We ran DFT (r2SCAN) on monoclinic LiN4ReSr2 in P21/m, No. 11 and found that its phonon free energy at 50 K is 66 meV/atom, its phonon free energy at 100 K is 63 meV/atom, its phonon free energy at 200 K is 52 meV/atom, its phonon free energy at 298 K is 33 meV/atom, its phonon free energy at 600 K is -62 meV/atom and its phonon free energy at 1000 K is -243 meV/atom.
We ran DFT (r2SCAN) on cubic InN and found that its In RMS displacement per axis at 0 K is 0.035 Å and its N RMS displacement per axis at 0 K is 0.053 Å.
When monoclinic Ca2Ga2GeO7 in P21, No. 4 is calculated with DFT (r2SCAN), the Ge–O nearest-neighbor distance is 1.72 Å, the Ga–O nearest-neighbor distance is 1.78 Å and the Ca–O nearest-neighbor distance is 2.40 Å.
We ran DFT (r2SCAN) on LiAg3Ir2O6 in C2/m (at 300 K) and found that its frequency at which the normalised accumulated lattice thermal conductivity for 100 nm crystallites reaches 50% is 63 cm⁻¹ and its frequency at which the normalised accumulated lattice thermal conductivity for 100 nm crystallites reaches 90% is 175 cm⁻¹.
We ran DFT (r2SCAN) on Ca2Mg2CuP3 in P63/mmc and found that its strongest IR peak position is 348 cm⁻¹, its integrated IR intensity (strongest peak) is 1500 km/mol, its sum of infrared (IR) band intensities is 3960 km/mol and its max. polar LO freq. is 392 cm⁻¹.
When triclinic BaC2CoO6 in P-1, No. 2 is calculated with r2SCAN+U, the C–O nearest-neighbor distance is 1.28 Å, the Co–O nearest-neighbor distance is 2.08 Å and the Ba–O nearest-neighbor distance is 2.76 Å.
We ran r2SCAN+rVV10 on tetragonal CdMg2Se4Zn in I-42m, No. 121 (remark: without LO-TO splitting) and found that its top zone-centre optical mode is 296 cm⁻¹.
We ran DFT (r2SCAN) on schafarzikite-type MgO4Sb2 and found that its effective LO phonon energy ħω_LO is 56 meV.
We ran DFT (r2SCAN) on tetragonal As4SiSnZn2 in I-4, No. 82 and found that its strongest IR peak position is 376 cm⁻¹, its integrated IR intensity (strongest peak) is 482 km/mol, its sum of infrared (IR) band intensities is 1469 km/mol and its max. polar LO freq. is 384 cm⁻¹.
When cubic Cr4InMgSe8 in F-43m, No. 216 is calculated with DFT (r2SCAN), the formation energy from the elements is -0.9 eV atom⁻¹.
When tetragonal Ag2O4S in I-42m, No. 121 is calculated with r2SCAN + spin-orbit coupling, the intrinsic charge-carrier density (ni, 900 K) is 1.9e+16 per cm³.
When AlGeTe3 in P-31m (at 300 K) is calculated with r2SCAN+rVV10, the third-order force as a percentage of the second-order force for classical thermal displacements is 18, the four-phonon scattering as a percentage of all scattering of heat-carrying phonons is 5 and the coherences' conductivity κC as a percentage of total lattice thermal conductivity is 4.
When Ti3TaN4 in Pm-3m is calculated with DFT (r2SCAN), the EPC constant λ is 1.18, the share of the total EPC constant due to the three lowest-frequency phonon branches is 25 %, the superconducting transition temperature is 21 K, the superconducting critical temperature Tc (anisotropic calculation) is 22 K, the critical temperature Tc estimated with McMillan's equation is 22 K and the superconducting transition temperature from the Allen–Dynes formula is 23 K.
When monoclinic Mn2O14P4Si in C2/c, No. 15 is calculated with r2SCAN+U and HSE06, the strongest IR peak position is 956 cm⁻¹, the integrated IR intensity (strongest peak) is 2989 km/mol, the sum of infrared (IR) band intensities is 16453 km/mol and the max. polar LO freq. is 1318 cm⁻¹.
We ran r2SCAN + spin-orbit coupling on electron carriers in tetragonal SeTl (remark: The undoped crystal's own electrons and holes change the coefficient by 10 μV/K or more up to 10¹⁸ per cm³ at 300 K, up to 10¹⁹ at 600 K and up to 10²⁰ at 900 K, and the second set's often at heavier doping and lower temperature too. Those values hang on the gap, and on giving electrons and holes the same relaxation time. r2SCAN usually makes a gap too narrow. HSE06 gives these bands a gap of 0.44 eV) and found that its Seebeck coefficient at 300 K and a carrier concentration of 1e+18 cm⁻³ is -274 μV/K, its Seebeck coefficient at 300 K and a carrier concentration of 1e+19 cm⁻³ is -231 μV/K, its Seebeck coefficient at 300 K and a carrier concentration of 1e+20 cm⁻³ is -84 μV/K and its Seebeck coefficient at 300 K and a carrier concentration of 1e+21 cm⁻³ is -40 μV/K.
When CoSb2S2O4F12 in P-1 is calculated with r2SCAN+U+rVV10, the pressure dependence ∂νi/∂P of the highest-frequency vibration is -1.2 cm-1/GPa, the mode Grüneisen parameter of the highest-frequency phonon is -0.02, the γ_min for phonon modes with ω ≥ 50 cm-1 is -0.07 and the incompressibility is 16 GPa.
We ran DFT (r2SCAN) on CuGaSiSe4 in I-4 (at 300 K) and found that its κ_lat (a axis) is 6.3 W m-1 K-1, its κL along b is 6.3 W m-1 K-1 and its lattice thermal conductivity along [001] is 8.9 W m-1 K-1.
When Ba2YScS5 in Cmc21 is calculated with r2SCAN+rVV10 and r2SCAN (remark: signs depend on the cell's orientation), the piezoelectric modulus d15 is 8.4 pC/N, the piezoelectric modulus d24 is 2.5 pC/N, the piezoelectric modulus d31 is -1.1 pC/N, the piezoelectric modulus d32 is 0.9 pC/N and the piezoelectric modulus d33 is 4.0 pC/N.
When orthorhombic Cu2S4SiZn is calculated with DFT (r2SCAN) (remark: signs depend on the cell's orientation), the SHG coefficient d33 is 9.25 pm/V, the SHG coefficient d31 is 2.54 pm/V and the SHG coefficient d32 is 0.36 pm/V.
We ran DFT (r2SCAN) on orthorhombic BCaGaO4 in Ccc2, No. 37 and found that its volume per atom is 13 Å³ per atom. Measurements on BCaGaO4 (Ccc2) find a volume of 13.38 Å³/atom (diffraction).
When 3R-Cl2Zr in R3m, No. 160 (temperature: 300 K) is calculated with r2SCAN+rVV10, the κ_lat (a axis) is 37 W m-1 K-1, the κL along b is 37 W m-1 K-1 and the lattice thermal conductivity along [001] is 1.9 W m-1 K-1.
When Mn2Sc2O7 in Fd-3m is calculated with r2SCAN+U, the Mn RMS displacement per axis at 0 K is 0.033 Å, the Sc RMS displacement per axis at 0 K is 0.050 Å and the O RMS displacement per axis at 0 K is 0.052 Å.
We ran r2SCAN + spin-orbit coupling on hole-type charge carriers in monoclinic Ca3O7Si2 in P21/c, No. 14 and found that its Seebeck coefficient at 600 K and a carrier concentration of 1e+18 cm⁻³ is 726 μV/K, its Seebeck coefficient at 600 K and a carrier concentration of 1e+19 cm⁻³ is 527 μV/K, its Seebeck coefficient at 600 K and a carrier concentration of 1e+20 cm⁻³ is 330 μV/K and its Seebeck coefficient at 600 K and a carrier concentration of 1e+21 cm⁻³ is 138 μV/K.
We ran hybrid DFT (HSE06) on O 1s core electrons in monoclinic BiGd3O3 in C2/m, No. 12 and found that its binding energy below the valence band edge is 530.20 eV.